Experimentally, In2O3 (R-3c) has a volume of 12.61 Å³/atom (diffraction).
Q: What does DFT-LDA give for corundum-type In2O3?
A: The volume is 12.6 Å³/atom.

Q: What does GGA-PBEsol give for Ni2GeSi in Pmm2 (remark: doubtful: it includes the strain energy of another functional's geometry)?
A: The formation energy is -0.36 eV/atom.

In the lab, the (110) surface of CdTe (F-43m) shows an ionisation energy of 5.78 eV ((110) face).
Q: What does HSE give for the (110) surface of zinc-blende CdTe in F-43m (9.3 Å film)?
A: The ionization energy is 5.75 eV.

Task: estimate the GGA-PBEsol result for a neutral H interstitial in Ta2Si in I4/mcm (24-atom cell, Ta-rich).
Answer: formation energy -0.10 eV

Task: estimate the GGA-PBE result for tetragonal KHF2(100) surface (8.2 Å film).
Answer: electron affinity 0.75 eV

As measured, ZnO (wurtzite, P63mc) has a band gap of 3.2 eV.
Q: What does HSE06@PBE give for rock-salt ZnO in Fm-3m?
A: The calculated smallest direct gap is 3.399 eV.

Task: estimate the MACE-MPA-0 (machine-learned potential) result for In2Ga3AlP6 in Cm.
Answer: formation energy -0.37 eV/atom

Q: What does PBE+D2 give for a Nb_Mo center (site 3 of 4) in Mo7RuN8 in P-3m1 (14.3% Nb)?
A: The density of states within about 0.4 eV of the Fermi level is 0.472 states/eV per atom.

Task: estimate the GGA-PBEsol result for In4AlP3Sb2 in R3m.
Answer: formation energy -0.14 eV/atom

Q: What does revPBE+D3(BJ) give for an ultrathin sheet of Si2CO2 in I-4m2 (3 layers)?
A: The calculated smallest direct gap is 2.785 eV.

Q: What does DFT-LDA give for chalcopyrite AgGaTe2(110) surface (8.9 Å film)?
A: The ionization energy is 5.38 eV.

Q: What does GGA-PBEsol give for the (001) surface of ThB12 in Fm-3m (7.6 Å film)?
A: The work function is 5.02 eV.

Q: What does r2SCAN+rVV10 give for sulvanite-type Cu3TaS4 in P-43m (remark: doubtful: it includes the strain energy of another functional's geometry)?
A: The formation energy is -0.75 eV/atom.

Task: estimate the r²SCAN result for a neutral B_i center in Na2Au2PbGe in Cm (24-atom cell).
Answer: density of states within about 0.4 eV of the Fermi level 0.245 states/eV per atom

Q: What does GGA-PBEsol give for Rb on the K site (8-fold site) in TaK₃O₈ in I4̄2m, no. 121 (1 in 6)?
A: The calculated widest gap near the Fermi level is 3.222 eV and the calculated gap between filled and empty levels is 3.222 eV.

Task: estimate the r²SCAN result for Ga2NAs in P3m1.
Answer: density of states within about 0.4 eV of the Fermi level 0.106 states/eV per atom